Computed values

Within DFT (PBEsol), the cadmium zinc selenide CdZnSe2 (#115) is found to have a lowest optical phonon at the zone centre (negative if imaginary) of 52.52 cm⁻¹.

Sn3C2Ge (P3m1) (-3.6% biaxial strain in the (0001) plane) was studied in DFT (PBEsol) (remark: doubtful), where its energy relative to the unstrained cell equals 15.41 meV/atom.

Be2YN2Cl (P-6m2) (on the lattice of Be2ScN2Cl) was studied in hybrid DFT (HSE06), where its calculated smallest direct gap equals 2.407 eV.

the tungsten molybdenum vanadium selenide WMo2VSe8 (#187) was studied in PBE+D3(BJ), where its density of states within about 0.4 eV of the Fermi level equals 0.173 states/eV per atom, its spin polarisation near the Fermi level equals -21.56 % and its largest spin moment on one atom equals 0.789 μB.

Within hybrid DFT (HSE06), In3GaN4 (P3m1) (+1% biaxial strain in the (0001) plane) is found to have a calculated band gap of 1.00 eV.

Within DFT (r2SCAN), SnCa2PCl3 (#123) (constrained to the Ca2SnPBr3 lattice) is found to have a calculated band gap of 0.00 eV.

Pb5C4Ge (#156) was studied in DFT-LDA, where its volume equals 19.2 Å³/atom.

Within DFT (r2SCAN), FeB-type TiSi (Pnma) is found to have a formation energy of -0.80 eV/atom. Experimentally, it has a formation enthalpy of -143 kJ/mol (mass spectrometry).

Ta2SiGe3 (#38) was studied in RPBE, where its density of states within about 0.2 eV of the Fermi level equals 0.292 states/eV per atom.

the sodium magnesium aluminum sulfide NaMgAlS3 (#15) was studied in DFT (PBEsol), where its lowest optical phonon at the zone centre (negative if imaginary) equals -166.2 cm⁻¹.

Within DFT (PBEsol), the tungsten molybdenum silicide W3Mo2Si10 (#69) ([100]–[001] shear strain: +3.6%) is found to have a calculated band gap of 0.00 eV.

ZnGaS2Cl (P2/m) was studied in MACE-MPA-0 (machine-learned potential), where its bulk modulus equals 43 GPa.

Within DFT-LDA, VSSe (#156) (constrained to the SnSSe lattice) is found to have a density of states within about 0.2 eV of the Fermi level of 1.197 states/eV per atom, a spin polarisation near the Fermi level of 86.24 % and a largest spin moment on one atom of 1.481 μB.

rock salt AgBr (at 1.5 GPa) was studied in DFT (PBE), where its volume equals 24.1 Å³/atom. When AgBr (Fm-3m) at ambient pressure is measured, the volume is 24.04 Å³/atom (diffraction).

the sodium lanthanum titanium oxide NaLaTi2O6 (#123) ((110)-plane biaxial strain: -1%) was studied in DFT (r2SCAN), where its strain normal to the (110) plane equals 0.749 %.

Within PBEsol+D3, Zn2SeTe (#156) is found to have a formation energy of -0.34 eV/atom.

Within SevenNet-l3i5 (machine-learned potential), GeSc2Se2Te2 (#119) ((001)-plane biaxial strain: +0.8%) is found to have a volume of 27.0 Å³/atom.

perovskite SnCdO3 (+2.25% [010] uniaxial strain, lateral dimensions fixed) was studied in DFT (r2SCAN), where its hole mass (harmonic mean over directions) equals 2.084 m_e, its energy relative to the unstrained cell equals 4.854 meV/atom and its uniaxial stress, positive in tension equals 5.979 GPa.

Ba4Zn2AsPBi2 (#8) ((001)-plane biaxial strain: +1.5%) was studied in PET-OMat-S+D3(BJ) (machine-learned potential), where its volume equals 33.7 Å³/atom.

the W-Mo compound WMo (#65) was studied in PET-OMat-S (machine-learned potential), where its energy relative to the Ama2 structure equals -99.30 meV/atom.

Within WC, Ni2Cu3Al (Pm) (+2.4% biaxial strain in the (001) plane) is found to have a density of states within about 0.4 eV of the Fermi level of 0.786 states/eV per atom, a spin polarisation near the Fermi level of -24.65 % and a largest spin moment on one atom of 0.369 μB.

zinc-blende ScN (F-43m) was studied in SevenNet-l3i5 (machine-learned potential), where its bulk modulus equals 147 GPa. Measurements on ScN (Fm-3m) find a bulk modulus of 221 GPa (powder, synchrotron XRD in a diamond anvil cell to 53.9 GPa).

NbZrSrBaO6 (#216) was studied in DFT (PBEsol), where its density equals 6.080 g/cm³, its mean distance to the nearest neighbour equals 2.197 Å, its lattice constant a equals 8.202 Å and its mean distance from the Nb site to its 6 nearest neighbours equals 2.011 Å.

Within CHGNet 0.3.0+D3(BJ) (machine-learned potential), Sr2HfTiO6 (P4/mmm) (+3% uniaxial strain along [100]) is found to have an energy relative to the unstrained cell of 7.408 meV/atom and a uniaxial stress, positive in tension of 6.060 GPa.